DFT (PBEsol) run on CdSn4Te5 (I4), (110) surface, 20.9 Å film (remark: doubtful: the gap is so narrow that the bands may be crossed or inverted) finished: calculated minimum direct band gap = 0.468 eV
r2SCAN meta-GGA run on Co3Ni3Si4 (Pmm2, No. 25), Au replacing Ni (next to 2 Co, 3 Ni and 6 Si), on 1 of 12 sublattice sites finished: near-Fermi-level density of states (DOS, window half-width ≈ 0.4 eV) = 0.537 states/eV per atom, spin polarisation of the electronic states near the Fermi level = -20.56 %, total spin moment per cell = 11.14 μB, maximum spin magnetic moment on a single atom = 1.431 μB
HSE12s run on Mg5Ag6Cd (C2/m) (remark: doubtful) finished: near-Fermi-level density of states (DOS, window half-width ≈ 0.4 eV) = 0.235 states/eV per atom
r2SCAN meta-GGA run on ScSeS(100) surface (P-1, No. 2), slab thickness = 7.4 Å finished: calculated minimum direct band gap = 0.816 eV
r2SCAN+rVV10 run on CoTeBr (C2/m, No. 12) (remark: doubtful) finished: effective mass of electrons = 0.60 mₑ
DFT-LDA run on Se2S (P2_1, No. 4), neutral S monovacancy, 48-atom host supercell, S-rich regime (remark: doubtful: it includes the strain energy of another functional's geometry) finished: E_f = 1.51 eV
PET-OMat-S (machine-learned potential) run on SrCuCl4 (I4/mcm, No. 140) finished: formation energy from the elements = -1.64 eV/atom
DFT (PBEsol) run on Cu2In2SiS6 (Cc, No. 9), neutral In antisite on the Si site, 44-atom supercell, elemental reference states finished: E_f = 2.19 eV
DFT (PBEsol) run on Sc8MnFeCu6 (Fmmm, No. 69) finished: magnetic moment per atom = 0.03 μB/atom
r2SCAN meta-GGA run on CaNi4Si6 (I-42m, No. 121) finished: formation energy from the elements = -0.36 eV/atom
HSEsol run on Pd3PtGe2 (C2/c), (001) surface, 7.6 Å film (remark: doubtful) finished: work function = 4.65 eV
optB86b-vdW run on Hf2PtSe3Te3, S replacing Se (site 2 of 3) in a sheet, on 1 of 9 sublattice sites (remark: doubtful) finished: E_vac − E_VBM = 5.00 eV
r2SCAN meta-GGA run on TiRhPtAu(100) surface (I-4m2, No. 119), slab thickness = 5.9 Å finished: surface energy = 2.19 J m⁻²
PBE0@PBE run on Ca2ZrSnS6 (P2_1/c, No. 14) finished: calculated Eg = 2.27 eV
WC run on Mg2InBi (Pmmn), Cd substituting for In, 1 in 8 (remark: doubtful: it includes the strain energy of another functional's geometry) finished: ΔE_sub = 0.01 eV
vdW-DF-cx run on Pb6STe5 (P-3m1) finished: calculated minimum direct band gap = 0.656 eV
SCAN+rVV10 run on YSc3In2N6 (P-3m1), neutral In vacancy, 36-atom cell, from the pure elements (remark: doubtful: it includes the strain energy of another functional's geometry) finished: E_f = 5.67 eV
MACE-MPA-0 (machine-learned potential) run on Sr2Pd5AuGa2 (P4mm, No. 99) finished: formation energy from the elements = -0.62 eV/atom
r2SCAN+rVV10 run on TcCl3 (R-3m, No. 166) (remark: doubtful) finished: c = 20.32 Å [measured: a = 10.104, c = 20.12 Å (140 K, diffraction)]
PET-OMAD-S (machine-learned potential) run on RbC(010) surface (Pnma, No. 62), slab thickness = 7.0 Å finished: surface energy = 0.27 J m⁻²
DFT (PBEsol) run on hexagonal Gd2O2S (P-3m1), (10-11) surface, 5.9 Å film finished: mean nearest-neighbour (NN) spacing = 2.239 Å, film thickness t from the outermost nuclear positions = 4.576 Å, shortest interatomic distance = 2.091 Å
r2SCAN meta-GGA run on CuIn (C2/m, No. 12), Hg replacing In (next to 6 Cu and 6 In), on 1 of 15 sublattice sites finished: ΔE_sub = 0.06 eV
r2SCAN meta-GGA run on CsNa2P (Pmmn, No. 59), neutral interstitial H, 32-atom simulation cell finished: calculated width of the largest electronic gap close to EF = 0.695 eV, calculated E_LUMO − E_HOMO = 0.000 eV
PET-OMat-S (machine-learned potential) run on BaSe3 (Pc, No. 7), neutral Se monovacancy (site 2 of 3), 32-atom host supercell, Se-rich regime finished: E_f = 0.50 eV
MACE-MPA-0 (machine-learned potential) run on phenacite-type Zn2GeO4 finished: cell volume per atom = 13.9 Å^3/atom [measured: volume = 13.41 Å³/atom (diffraction)]
HISS run on LiInS2 (Pna21), (100) surface, 6.9 Å film finished: calculated minimum direct band gap = 3.365 eV [measured: bulk LiInS2 (Pna21): band gap = 3.57 eV (298 K)]
OFR2 run on A15 Nb3Al (Pm-3n), W substituting for Al, 1 in 8 finished: near-Fermi-level density of states (DOS, window half-width ≈ 0.4 eV) = 1.137 states/eV per atom
DFT (PBEsol) run on LaNiAuSn2 (Cmme), Bi substituting for Sn (5-fold site), 1 in 12 finished: ΔE_sub = 0.49 eV
rVV10 run on VPtSe3Te (Pm, No. 6), sheet, number of layers: 1 finished: near-Fermi-level density of states (DOS, window half-width ≈ 0.2 eV) = 0.416 states/eV per atom, spin polarisation of the electronic states near the Fermi level = 68.94 %, maximum spin magnetic moment on a single atom = 1.037 μB
r2SCAN meta-GGA run on Hf4Zr2CoBi2 (Amm2, No. 38) finished: near-Fermi-level density of states (DOS, window half-width ≈ 0.4 eV) = 0.707 states/eV per atom
r2SCAN+SOC run on Zr3C2 (R-3m) finished: cell volume per atom = 15.7 Å^3/atom
DFT (PBEsol) run on RbLiRuF6(11-20) surface (P312, No. 149), slab thickness = 5.3 Å (remark: doubtful) finished: E_vac − E_VBM = 6.61 eV